Simulation summary

orthorhombic CuSO₄ (Pnma) by DFT (PBEsol) -> calculated band gap 0.0 eV
tetragonal ordered Ba₀.₅Sr₀.₅HfO₃ (P4/mmm), +2.4% uniaxial strain along [110] by HSE06@PBE -> calculated band gap 5.4 eV
oP10-FeB₄, at 10 GPa by DFT (PBE) -> calculated band gap 0.0 eV; vs experiment: FeB4 (Pnnm) at ambient pressure: band gap = 0 eV (a metal, no gap)
rhombohedral AlAuAsBr (R3m), on the lattice of AuAlAsCl by hybrid DFT (HSE06) -> calculated band gap 1.9 eV
tetragonal Ni₃Co₃FeGe (P4mm) by DFT (PBEsol) -> calculated band gap 0.0 eV
tetragonal ordered PbZr₀.₅Ti₀.₅O₃ (P4mm), +0.8% biaxial strain in the (001) plane by DFT (PBEsol) -> calculated band gap 1.7 eV
BaPbSr2Hf4O12 (I4/mmm), -0.5% biaxial strain in the (001) plane by PBE0@PBE -> calculated band gap 5.8 eV
ordered VSe₁.₅Te₀.₅, isolated sheet, +2.4% biaxial strain in its plane by DFT (PBE) -> calculated band gap 0.2 eV
Cd2BeS2Se (P3m1) by hybrid DFT (HSE06) -> calculated band gap 1.8 eV
α-SnO (P4/nmm) by DFT-LDA -> calculated band gap 0.2 eV; vs experiment: band gap = 0.7 eV (indirect, approximate)
rhombohedral Na₃SbSeS₃ (R3m), -2.25% biaxial strain in the (0001) plane, other dimensions held by mBJ -> calculated band gap 2.6 eV
tetragonal ordered Sn₀.₂Si₀.₃Ge₀.₅ (I-4m2) by DFT (PBEsol) (remark: doubtful: the gap is so narrow that the bands may be crossed or inverted) -> calculated band gap 0.0 eV